DFT results

RhCu5 (P4/mmm), (110) surface, 11.0 Å film / HISS (remark: doubtful: it includes the strain energy of another functional's geometry) / surface energy per unit area: 1.57 J/m^2
Nb3CoBi (P2_1/m) / HSE / calculated bandgap energy: 0.00 eV
CdTe (Pbca) / vdW-DF3-opt1 (remark: doubtful: it includes the strain energy of another functional's geometry) / formation energy: -0.30 eV per atom; vs measured: CdTe (zincblende, F-43m): formation enthalpy -22.1 kcal/mol
Zn3SSeTe (Imm2), neutral vacant S site (VS), vs. pure elements, 30 atoms/cell / HSE (remark: doubtful: it includes the strain energy of another functional's geometry) / E_form: 3.81 eV
Cu2SiS3 (Cmc2_1) / DFT-LDA / calculated minimum direct band gap: 1.488 eV; vs measured: Cu2SiS3 (Cc): band gap 2.56 eV (powder)
WReS4 (P-1), sheet, 2 layers / TM (remark: doubtful: the gap is so narrow that the bands may be crossed or inverted) / calculated bandgap energy: 0.10 eV
Ca6LaTe8 (I4/mmm), neutral La self-interstitial (La_i), vs. pure elements, 30 atoms/cell / r²SCAN / E_form: -5.10 eV
Zr2Se3Te (C2/m) / rVV10 / electronic density of states near the Fermi level (within about 0.4 eV): 0.231 states/eV per atom
MgCd4O5 (I4/mmm), (110) surface, 6.9 Å film / GGA-PBEsol / ionization energy: 4.75 eV
ZrVTe4 (P2/m), sheet, 1 layer / TM (remark: doubtful: it includes the strain energy of another functional's geometry) / formation energy: -0.56 eV per atom
CrGeO4 (I4_1md) / CHGNet 0.3.0 (machine-learned potential) / V/N: 9.9 Å^3/atom
TaMoB(001) (Cmcm), 4.7 Å thick film / GGA-PBEsol / electronic density of states near the Fermi level (within about 0.2 eV): 0.481 states/eV per atom
In6GaAs7 (P1), Ge atom occupying an As lattice site (GeAs) (site 3 of 4), 1/14 substitution / HSE / calculated largest Eg near the Fermi energy: 0.265 eV / calculated E_LUMO − E_HOMO: 0.000 eV
Ti3MoNi4Si4 (Pm), neutral vacant Ti site (VTi) (site 2 of 3), vs. pure elements, 24 atoms/cell / BLYP (remark: doubtful: it includes the strain energy of another functional's geometry) / E_form: 2.18 eV
SrCaAg2, thin (110)-oriented layer, approximately 11 Å thick / HSE / electronic density of states near the Fermi level (within about 0.2 eV): 0.579 states/eV per atom
YNi4Sn6 (I-42m) / GGA-PBEsol / V/N: 19.0 Å^3/atom
Ag26Ge (Fm-3m) / DFT-LDA / electronic density of states near the Fermi level (within about 0.4 eV): 0.281 states/eV per atom
CoNiCu3 (Cm) / AM05 / electronic density of states near the Fermi level (within about 0.4 eV): 0.885 states/eV per atom / degree of spin polarisation around EF: -38.39 % / maximum site-projected spin moment: 1.544 μB
YRh2Sn (I4/mmm), (100) surface, 8.9 Å film / HSE / calculated bandgap energy: 0.00 eV
B5N4As (Imm2) / HSE12s / electronic density of states near the Fermi level (within about 0.4 eV): 0.007 states/eV per atom
BaHSI (P6_3mc), Ca atom occupying a Ba lattice site (CaBa), 1/8 substitution / RS-DDH / calculated largest Eg near the Fermi energy: 5.684 eV / calculated E_LUMO − E_HOMO: 5.684 eV
ZnInGeN3 (P2_1), Ga atom occupying a Ge lattice site (GaGe), 1/6 substitution / HSE (remark: doubtful: it includes the strain energy of another functional's geometry) / substitution energy E_sub: 1.86 eV
Sc4ZrAg5(110) (P4/mmm), 9.5 Å thick film / v2-sregTM / WF: 3.74 eV
BaCuCrTe3 (P2_1/m) / MACE-MPA-0 (machine-learned potential) / formation energy: -0.69 eV per atom